Simulation summary

formula	symmetry	system	theory	remark	result	measured
Fe3C	Pnma	-0.8% biaxial strain in the (001) plane	PBEsol	-	largest Fe–ligand distance in the first coordination shell 1.962 angstrom; strain perpendicular to the (001) plane 0.894 %	-
Al4 As1 P3	#121	-	MACE-MPA-0 (machine-learned potential)	-	frequency of the lowest Γ-point optical mode (negative values denote imaginary frequencies) 130.6 1/cm	-
Hf2Ti3NbN6	Cm	-	SevenNet-0 (machine-learned potential)	without LO-TO splitting	top zone-centre optical mode 570 1/cm	-
α-alane (AlH₃)	-	(101̄0)-plane biaxial strain: -2.25%	HSE06@PBE	-	calculated lowest direct band-gap energy E_dir 4.163 eV	unstrained AlH3 (R-3c): optical gap = 3.72 eV (powder, UV-vis diffuse reflectance absorption edge)
Co2 Si2 Ta1 Ti1	#11	-	PET-OMat-S (machine-learned potential)	without LO-TO splitting	top zone-centre optical mode 433 1/cm	-
Fe2 Ga4 Ge4 Mo1 W1	#121	-	LDA	-	total magnetic moment per atom 0.33 μB per atom	-
Co6 Ti1 W1	#123	-	MACE-MPA-0 (machine-learned potential)	without LO-TO splitting	top zone-centre optical mode 274 1/cm	-
Co1 Ge2 Ni3 Si2	#6	-	r2SCAN	-	volume per atom 12.5 Å^3/atom	-
Al1 Ga3 N4	#215	-	PBE	without LO-TO splitting	top zone-centre optical mode 675 1/cm	-
Te2 Zr1	#164	-	PBE+D3(BJ)	-	mean density of states in a window of roughly ±0.2 eV centred on EF 0.338 states/eV per atom; average vF 5.355 10⁵ m/s	-
Ba2 O6 Sn1 Ti1	#123	-	PBEsol0	-	calculated band gap 3.95 eV	-
Mo2 Se3 Te1	-	2D slab	r2SCAN	doubtful	IP 5.13 eV	-
beta-CuBr	-	-	PET-MAD-S 1.6+D3(BJ) (machine-learned potential)	-	E − E(P63/mmc) -45.72 meV atom⁻¹	-
Ni1 V2	#225	at a pressure of 12 GPa	PBE	-	unit cell dimension a 5.464 angstrom; crystallographic density Dx 6.539 g cm⁻³; average nearest-neighbor distance 2.366 angstrom; d_min(V–first shell) 2.366 angstrom; largest V–ligand distance in the first coordination shell 2.366 angstrom; dilatation ΔV/V -6.426 %	-
SrC2-II	C2/c	-2% uniaxial strain along [001]	PBE	-	strain energy Es 0.443 meV atom⁻¹; σ (uniaxial, tension positive) -0.317 GPa	-
Hf1 O4 Ti1	#119	(001)-plane biaxial strain: +0.8%	MACE-MPA-0 (machine-learned potential)	-	strain energy Es 1.400 meV atom⁻¹; average in-plane stress (tensile positive) 2.147 GPa	-
In6 S1 Se5	-	2D slab	rev-vdW-DF2	doubtful	conduction band minimum below the vacuum level 4.76 eV	-
C3 Hf1 Ta2	#139	ε = +1.6% along [100], all other strain components zero	PBEsol	-	average nearest-neighbor distance 2.230 angstrom; d_min(Hf–first shell) 2.265 angstrom; largest Hf–ligand distance in the first coordination shell 2.272 angstrom	-
MnZn	Pm-3m	-	PBE	not the ground state	crystallographic density Dx 7.498 g cm⁻³; average nearest-neighbor distance 2.587 angstrom; unit cell dimension a 2.987 angstrom; mean bond length between the Zn site and its 8 nearest neighbours 2.587 angstrom	a = 3.07 Å (diffraction)
ilmenite-type NiMnO3	R-3	-	LDA	-	max. atomic spin moment ms 2.262 μ_B	ordered moment = 2.2 μB (for Mn, neutron diffraction)
Al1 N2 Sc1	#160	(101̄0)-plane biaxial strain: +1.5%	PBEsol	-	static dielectric constant κ 11.5	-
O4 Si1 Ti1	#65	-	revPBE	-	CBM effective mass 0.83 m₀	-
La1 O3 Y1	#156	(112̄0)-plane biaxial strain: -3.6%	B3LYP	-	calculated band gap 5.83 eV	-
CeY	R-3m	-	PBEsol	-	mean density of states in a window of roughly ±0.2 eV centred on EF 3.080 states/eV per atom; average vF 1.647 10⁵ m/s; spin polarization around the Fermi energy 40.19 %; max. atomic spin moment ms 0.673 μ_B	-